DFT (PBEsol) run on Al2CO (R3m) finished: modulus of rigidity (Hill average) = 60.86 GPa, Young's modulus E in the Hill approximation = 160.7 GPa, c11 = 278.3 GPa, c12 = 141.9 GPa, c13 = 72.24 GPa, c33 = 233.1 GPa
RPBE run on sinoite (Si₂N₂O), (110)-oriented surface, 9.4 Å film finished: electron affinity (EA) = 3.0 eV
DFT-LDA run on Mg₁₆ScAl₁₂ (#217), Sn_{Mg} center (16-fold site), 1 in 16 (remark: doubtful: it includes the strain energy of another functional's geometry) finished: substitution energy E_sub = 0.1 eV
DFT (r2SCAN) run on Mo (Im-3m) finished: bulk modulus = 272 GPa [experimental value: bulk modulus = 262 GPa]
HSE06@PBE run on rhombohedral Bi₂Te₃ finished: theoretical bandgap energy = 0.8 eV [experimental value: band gap = 0.13 eV (tetradymite-type, 300 K)]
DFT (PBE) run on TeSe(100) surface (#5), 16.7 Å film finished: electron affinity (EA) = 4.8 eV
DFT (PBE) run on Ba₂PbTi₃O₉ (#156) (remark: doubtful) finished: m_h* (harmonic average over directions) = 0.970 mₑ
DFT (PBEsol) run on WIrO₄ (#65) finished: a-axis length = 6.532 angstrom, unit cell dimension b = 6.679 angstrom, c-axis lattice parameter = 3.011 angstrom, calculated density = 11.12 g/cm3, mean nearest-neighbour distance = 1.968 angstrom, shortest interatomic distance = 1.930 angstrom
DFT (PBEsol) run on AlSb (F-43m), (110) surface, 10.9 Å film finished: ionization energy = 4.9 eV [experimental value: ionisation energy = 5.22 eV (single crystal, (110) face, 2e+17 carriers per cm³, 300 K, p-type, photoemission threshold)]
SCAN run on TiMoN(110) surface (#109), 4.4 Å film finished: density of states within about 0.2 eV of the Fermi energy = 0.933 states/eV per atom
DFT (PBEsol) run on YTh₃ (#221) finished: density of states within about 0.4 eV of the Fermi energy = 1.587 states/eV per atom
DFT (PBEsol) run on wurtzite ZnTe (#186), As_{Te} center, 1 in 18 finished: a-axis length = 4.247 angstrom, c-axis lattice parameter = 6.997 angstrom, average distance from the dopant site to its 4 nearest neighbors = 2.398 angstrom, relative change in mean atomic volume = -1.503 %
DFT (PBE) run on AuPTeI (Pmc21) finished: calculated density = 6.733 g/cm3, mean nearest-neighbour distance = 2.652 angstrom, a-axis length = 3.838 angstrom, unit cell dimension b = 4.577 angstrom, c-axis lattice parameter = 13.55 angstrom, mean bond length at the Te site for 3-fold coordination = 2.652 angstrom
PBE+D3 run on MgGePAs(11-20) surface (#160), 4.0 Å film finished: electron affinity (EA) = 4.3 eV
DFT (PBE) run on marcasite-type RuSb2 (Pnnm), Pd substituting for Ru, under -2.4% of biaxial strain in the (001) plane, 1 in 8 finished: a-axis length = 5.874 angstrom, unit cell dimension b = 6.581 angstrom, c-axis lattice parameter = 3.330 angstrom, average distance from the dopant site to its 6 nearest neighbors = 2.667 angstrom, relative change in mean atomic volume = 1.763 %
DFT-LDA run on HfPtSi (F-43m), neutral Si vacancy, 24-atom cell, from the pure elements finished: formation energy = 4.2 eV
HSE06@PBE run on α-GeSe (Pnma), sheet, 2 layers finished: ionization energy = 4.8 eV [experimental value: GeSe (orthorhombic (GeS-type, Pnma)): ionisation energy = 5.47 eV (photoemission)]
DFT-LDA run on Ga3AlAs4 (R3m), (11-20) surface, 8.0 Å film (remark: doubtful: it includes the strain energy of another functional's geometry) finished: surface energy γ = 0.8 J/m²
MACE-MPA-0 (machine-learned potential) run on LiAgAu2 (F222) finished: mean atomic volume = 17 A^3/atom
DFT (PBE) run on zinc-blende InAs, Si_{As} center, 1 in 16 finished: a-axis length = 6.167 angstrom, average distance from the dopant site to its 4 nearest neighbors = 2.594 angstrom, relative change in mean atomic volume = -0.297 %
rev-vdW-DF2 run on TiS₂ (#164), freestanding sheet, 5 layers finished: density of states within about 0.2 eV of the Fermi energy = 0.167 states/eV per atom
DFT (r2SCAN) run on SrB₆(110) surface (#221), 11.8 Å film finished: mean nearest-neighbour distance = 1.875 angstrom, separation of the film's two opposite outermost atomic planes = 10.58 angstrom, shortest interatomic distance = 1.610 angstrom
DFT (PBE) run on Li₂TaNbO₆(010) surface (#38), 10.0 Å film finished: electron affinity (EA) = 4.5 eV
DFT-LDA run on SiSe₂(110) surface (#122), 10.6 Å film finished: electron affinity (EA) = 4.5 eV
DFT (r2SCAN) run on Al₂Cd (#139) finished: density of states within about 0.4 eV of the Fermi energy = 0.390 states/eV per atom
PBE+D3(BJ) run on BiSbSeTe₂ (#160) (remark: doubtful: the gap is so narrow that the bands may be crossed or inverted) finished: theoretical bandgap energy = 0.1 eV
DFT (PBE) run on GaAlAsSb(11-20) surface (#156), 4.1 Å film finished: ionization energy = 5.3 eV
DFT (PBE) run on PdSeS(100) surface (#29), 11.5 Å film finished: work function = 4.7 eV
hybrid DFT (HSE06) run on monoclinic GaAlO₃ finished: theoretical largest spacing between adjacent energy levels near the Fermi level = 4.794 eV, theoretical energy separation between the highest filled and lowest empty states = 4.794 eV [experimental value: GaAlO3 (alloy, R-3c): band gap = 6.45 eV (film, XPS energy-loss onset)]
PET-OMat-S (machine-learned potential) run on Li₄SbVO₆ (#5) finished: mean atomic volume = 10 A^3/atom
DFT-LDA run on wurtzite MgO (P63mc), (10-10) surface, 5.7 Å film finished: ionization energy = 5.7 eV [experimental value: MgO (Fm-3m): ionisation energy = 6.7 eV (MIES)]
DFT (PBEsol) run on Co₂GeSi(100) surface (#4), 9.1 Å film finished: work function = 4.5 eV